Calculated properties

Nb2S (P4/nmm, No. 129) | r²SCAN+D3(BJ) | atomic volume 16.9 A^3/atom
ZrTeS4 (C2/m, No. 12) | HSE06+D3 | atomic volume 24.2 A^3/atom
hexagonal-diamond Ge | PBEsol | atomic volume 22.9 A^3/atom [measured: Ge (Fd-3m): volume = 22.64 Å³/atom (298 K, diffraction)]
PtNi5 (P4/mmm) | PBEsol | atomic volume 11.3 A^3/atom
ordered Zr0.5Ti0.5Te2 (P2/m, No. 10) | rev-vdW-DF2 | atomic volume 28.1 A^3/atom
Co3Mg2O8 (C2/m, No. 12) | PBEsol | atomic volume 9.6 A^3/atom
Sn3Ba (I4/mmm, No. 139) | PBEsol | atomic volume 30.2 A^3/atom [measured: Sn3Ba (P63/mmc): volume = 30.93 Å³/atom (120 K, diffraction)]
HfC (P63/mmc) | PBEsol | atomic volume 13.0 A^3/atom
InBa2Te4 (P2_1/m, No. 11) | r2SCAN | atomic volume 38.8 A^3/atom
InCuPd2Sc4 (R-3m, No. 166) | MACE-MPA-0 (machine-learned potential) | atomic volume 19.2 A^3/atom
Pb2AcNaS4 (I4/mmm, No. 139) | HSE06 | atomic volume 26.7 A^3/atom
Zn2Si2P3Sb (C2, No. 5) | r2SCAN | atomic volume 20.8 A^3/atom
Sn2MgSb2 (Cmc2_1, No. 36) | PBEsol | atomic volume 27.4 A^3/atom
SnSi2Ge6C (Cm) | PBEsol | atomic volume 20.7 A^3/atom
NbS2 (R3m) | vdW-DF2 | atomic volume 21.8 A^3/atom
Hg3Pd4 (Immm, No. 71) | HSE06 | atomic volume 17.2 A^3/atom
Ti4CoNi (Cmmm) | EAM (force field) | atomic volume 15.4 A^3/atom
Ni3PtCo2 (Amm2, No. 38) | PET-OMat-S (machine-learned potential) | atomic volume 11.8 A^3/atom
MoTa (P4mm, No. 99) | r2SCAN | atomic volume 16.7 A^3/atom
GaZn2Cu5 (I4/mmm, No. 139) | PBEsol | atomic volume 12.2 A^3/atom
Pu2Rh2In (P4/mbm) | r2SCAN | atomic volume 21.4 A^3/atom
Al5Ag3 (Cm, No. 8) | PET-OMat-S (machine-learned potential) | atomic volume 16.9 A^3/atom
Ag3Au (Cmcm, No. 63) | r2SCAN | atomic volume 17.4 A^3/atom
Al2GaIn2P3Sb2 (C2, No. 5) | HSE06 | atomic volume 25.7 A^3/atom
Ba4SiGeTe8 (Pm) | PET-OMat-S (machine-learned potential) | atomic volume 39.3 A^3/atom
YPo (Fm-3m, No. 225) | HSE06 | atomic volume 31.4 A^3/atom [measured: volume = 30.53 Å³/atom (diffraction)]
ZnCaGe (P-62m, No. 189) | r²SCAN+SOC | atomic volume 20.3 A^3/atom
Zn3HgS2Se2 (Pmm2, No. 25) | HSE06 | atomic volume 22.9 A^3/atom
In2Al2AsSb3 (P1) | r2SCAN | atomic volume 30.4 A^3/atom
Fe13In2Ga (Amm2) | PBEsol | atomic volume 12.3 A^3/atom
Ga2InAlCu2Ag2Se4Te4 (C2, No. 5) | PBEsol | atomic volume 26.2 A^3/atom
K2TeCl4I2 (I4/mmm, No. 139) | WC | atomic volume 33.8 A^3/atom